First-principles data

We ran the learned potential PET-MAD, at its own relaxed structure and not DFT's on Hf2Re3Al (P6_3/mmc) and found that its equilibrium volume predicted by a machine-learned interatomic potential is 16.92 A^3/atom, its formation energy ΔEf with structures relaxed and evaluated by a machine-learned interatomic potential is -0.539 eV/atom and its ML-potential decomposition energy (negative if stable, all structures relaxed with the same potential) is -56 meV atom⁻¹.
We ran the learned potential PET-OMATPES, at its own relaxed structure and not DFT's on PaCoGeH2 (P-6m2) and found that its equilibrium volume predicted by a machine-learned interatomic potential is 11.50 A^3/atom, its formation energy ΔEf with structures relaxed and evaluated by a machine-learned interatomic potential is -0.527 eV/atom and its ML-potential decomposition energy (negative if stable, all structures relaxed with the same potential) is -85 meV atom⁻¹.
We ran the learned potential PET-MAD, at its own relaxed structure and not DFT's on KAg2ClO4F4 (C2) and found that its equilibrium volume predicted by a machine-learned interatomic potential is 15.99 A^3/atom, its formation energy ΔEf with structures relaxed and evaluated by a machine-learned interatomic potential is -0.968 eV/atom and its ML-potential decomposition energy (negative if stable, all structures relaxed with the same potential) is 131 meV atom⁻¹.
We ran the learned potential PET-OMATPES, at its own relaxed structure and not DFT's on MnRh2TiTe2 (I-42d) and found that its equilibrium volume predicted by a machine-learned interatomic potential is 19.47 A^3/atom, its formation energy ΔEf with structures relaxed and evaluated by a machine-learned interatomic potential is -0.712 eV/atom and its ML-potential decomposition energy (negative if stable, all structures relaxed with the same potential) is -7 meV atom⁻¹.
When KCuHgC3N3 (C2/m) is calculated with the learned potential PET-MAD, at its own relaxed structure and not DFT's, the equilibrium volume predicted by a machine-learned interatomic potential is 20.11 A^3/atom, the formation energy ΔEf with structures relaxed and evaluated by a machine-learned interatomic potential is 0.104 eV/atom and the ML-potential decomposition energy (negative if stable, all structures relaxed with the same potential) is 274 meV atom⁻¹.
When NaFePt2O6 (P2_1/m) is calculated with the learned potential PET-OMATPES, at its own relaxed structure and not DFT's, the equilibrium volume predicted by a machine-learned interatomic potential is 13.34 A^3/atom, the formation energy ΔEf with structures relaxed and evaluated by a machine-learned interatomic potential is -0.977 eV/atom and the ML-potential decomposition energy (negative if stable, all structures relaxed with the same potential) is 86 meV atom⁻¹.
When Nb2Mn4FeB2 (Pmmn) is calculated with the learned potential PET-OMATPES, at its own relaxed structure and not DFT's, the equilibrium volume predicted by a machine-learned interatomic potential is 12.89 A^3/atom, the formation energy ΔEf with structures relaxed and evaluated by a machine-learned interatomic potential is -0.294 eV/atom and the ML-potential decomposition energy (negative if stable, all structures relaxed with the same potential) is 68 meV atom⁻¹.
We ran the learned potential PET-MAD, at its own relaxed structure and not DFT's on PdBi (I-43m) and found that its equilibrium volume predicted by a machine-learned interatomic potential is 22.47 A^3/atom, its formation energy ΔEf with structures relaxed and evaluated by a machine-learned interatomic potential is -0.107 eV/atom and its ML-potential decomposition energy (negative if stable, all structures relaxed with the same potential) is 196 meV atom⁻¹. In experiments on PdBi (P63/mmc), the volume is 22.04 Å³/atom (diffraction).
When CuPdGeO4 (Imma) is calculated with the learned potential PET-MAD, at its own relaxed structure and not DFT's, the equilibrium volume predicted by a machine-learned interatomic potential is 12.46 A^3/atom, the formation energy ΔEf with structures relaxed and evaluated by a machine-learned interatomic potential is -0.987 eV/atom and the ML-potential decomposition energy (negative if stable, all structures relaxed with the same potential) is 170 meV atom⁻¹.
When KBaHg3P3 (P-6c2) is calculated with the learned potential PET-MAD, at its own relaxed structure and not DFT's, the equilibrium volume predicted by a machine-learned interatomic potential is 30.00 A^3/atom, the formation energy ΔEf with structures relaxed and evaluated by a machine-learned interatomic potential is -0.460 eV/atom and the ML-potential decomposition energy (negative if stable, all structures relaxed with the same potential) is 107 meV atom⁻¹.
When BaPb3O6 (P4mm) is calculated with the learned potential PET-MAD, at its own relaxed structure and not DFT's, the equilibrium volume predicted by a machine-learned interatomic potential is 15.87 A^3/atom, the formation energy ΔEf with structures relaxed and evaluated by a machine-learned interatomic potential is -1.437 eV/atom and the ML-potential decomposition energy (negative if stable, all structures relaxed with the same potential) is 86 meV atom⁻¹.
When Pb2FeCl2F4 (I4/mmm) is calculated with the learned potential PET-OMATPES, at its own relaxed structure and not DFT's, the equilibrium volume predicted by a machine-learned interatomic potential is 18.60 A^3/atom, the formation energy ΔEf with structures relaxed and evaluated by a machine-learned interatomic potential is -2.064 eV/atom and the ML-potential decomposition energy (negative if stable, all structures relaxed with the same potential) is 79 meV atom⁻¹.
We ran the learned potential PET-OMATPES, at its own relaxed structure and not DFT's on V4WO13 (Pmm2) and found that its equilibrium volume predicted by a machine-learned interatomic potential is 12.73 A^3/atom, its formation energy ΔEf with structures relaxed and evaluated by a machine-learned interatomic potential is -2.346 eV/atom and its ML-potential decomposition energy (negative if stable, all structures relaxed with the same potential) is 11 meV atom⁻¹.
When Sc6Rh8Pt8Si7 (Fm-3m) is calculated with the learned potential PET-MAD, at its own relaxed structure and not DFT's, the equilibrium volume predicted by a machine-learned interatomic potential is 15.18 A^3/atom, the formation energy ΔEf with structures relaxed and evaluated by a machine-learned interatomic potential is -1.091 eV/atom and the ML-potential decomposition energy (negative if stable, all structures relaxed with the same potential) is 45 meV atom⁻¹.
When Co3B2O6 (C2/m) is calculated with the learned potential PET-OMATPES, at its own relaxed structure and not DFT's, the equilibrium volume predicted by a machine-learned interatomic potential is 9.52 A^3/atom, the formation energy ΔEf with structures relaxed and evaluated by a machine-learned interatomic potential is -1.698 eV/atom and the ML-potential decomposition energy (negative if stable, all structures relaxed with the same potential) is 128 meV atom⁻¹. Experimentally, Co3B2O6 (Pnnm) has a volume of 9.49 Å³/atom (diffraction).
When Cu2TiF7 (P2_1) is calculated with the learned potential PET-MAD, at its own relaxed structure and not DFT's, the equilibrium volume predicted by a machine-learned interatomic potential is 12.35 A^3/atom, the formation energy ΔEf with structures relaxed and evaluated by a machine-learned interatomic potential is -2.565 eV/atom and the ML-potential decomposition energy (negative if stable, all structures relaxed with the same potential) is 15 meV atom⁻¹.